Computed values

r2SCAN gives tetragonal Zr8Ge7MoO32 (No. 82) a magnetization M of 0.00 μ_B/atom.
r2SCAN+U gives rhombohedral ZnCoFe4O8 (No. 160) a calculated density of 5.28 g/cm3 and an E_compound − E_competing phases of 10 meV/atom.
HSE06 predicts that tetragonal Li6Si2O7 (No. 113) has a calculated minimum direct band gap of 6.89 eV.
r2SCAN predicts that Cu2Ga2SeS3 (C2) has an E_f of -0.67 eV atom⁻¹.
an optimally tuned hybrid with spin-orbit coupling gives anti-Ruddlesden-Popper Ca4Sb2O a calculated energy gap of 1.68 eV.
r2SCAN gives interstitial Cl in BaMg3Ga2 (C2/m) a binding energy for single-Cl insertion of 2.07 eV, an excess volume of the cell with one added Cl atom over the pristine cell of 29.6 Å³ and a Δμ_tot of the cell upon incorporation of a single Cl atom of 0.00 μ_B.
r2SCAN+rVV10 predicts that the (-121) surface of triclinic Ca3Al3N5 (No. 2) has a surface formation energy of 1.44 J m⁻².
PBEsol predicts that monoclinic Ta3V7Si6 (No. 8) has an E_f of -0.63 eV atom⁻¹.
r2SCAN gives hexagonal CePt4B (No. 191) (remark: the magnetic order is undecided) a magnetization M of 0.16 μ_B/atom.
HSE06 gives tetragonal ordered InSb0.5P0.5 (No. 115) a calculated energy gap of 0.39 eV.
r2SCAN gives the (001) surface of orthorhombic Sc5As4Te (No. 71) a work function Φ of 3.52 eV.
r2SCAN gives monoclinic BaAl2O4 (No. 14) a bulk modulus B0 of 91 GPa.
r2SCAN predicts that tetragonal Sc2Ir5AlB2 (No. 127) has an E_f of -1.00 eV atom⁻¹.
a Pourbaix diagram (r2SCAN, with tabulated energies of ions and oxides) predicts that MoZn7 (Fm-3m) (pH: 7) has an energy above the Pourbaix hull at pH = 7 and E = 0 V of 0.98 eV atom⁻¹, a dissolved plus gaseous atom fraction on an O- and H-free basis (pH = 7, E = 0 V) of 79 % and a volume ratio of oxygen-containing solid products to the parent phase at pH 7 and 0 V of 0.4.
r2SCAN predicts that tetragonal U8Al23 (No. 123) (no spin) has a calculated density of 7.01 g/cm3, a cohesive energy of the solid of 4.08 eV atom⁻¹ and a density of states at the Fermi level of 1.759 per eV per atom.
Experimentally, HfTe3 (P21/m) has a bulk modulus of 45.3 GPa (295 K, high-pressure synchrotron powder diffraction). r2SCAN+D4 gives monoclinic HfTe3 (No. 11) a bulk modulus B0 of 31 GPa.
r2SCAN predicts that the (101) surface of L10 TiGa (No. 123) has a surface formation energy of 1.71 J m⁻².
r2SCAN predicts that Pd5InP (P4/mmm) has a volume per atom of 15.5 Å3/atom.
r2SCAN gives the (110) surface of cubic IrPS (No. 198) a surface formation energy of 2.10 J m⁻².
r2SCAN+rVV10 gives a neutral Te vacancy in Rb2TeCl4 (P4/mmm) a net magnetic moment of the vacancy supercell relative to the pristine supercell of 0.00 μ_B.
r2SCAN (on a learned potential's structures, which DFT didn't relax again where its forces were small, with any size correction from that potential's own relaxations) gives rhombohedral ZnGa2SnO6 (No. 146) an activation barrier for oxygen vacancy migration in three dimensions of 1.34 eV.
r2SCAN+rVV10 gives monoclinic Ca2AuP (No. 11) a G of 34 GPa and a Young's modulus of 86 GPa.
r2SCAN predicts that tetragonal Zr2TiSi2 (No. 127) has a volume per atom of 17.8 Å3/atom.
r2SCAN+rVV10 gives the (112) surface of tetragonal La16OsPd15Sb32 (No. 121) a surface formation energy of 0.95 J m⁻².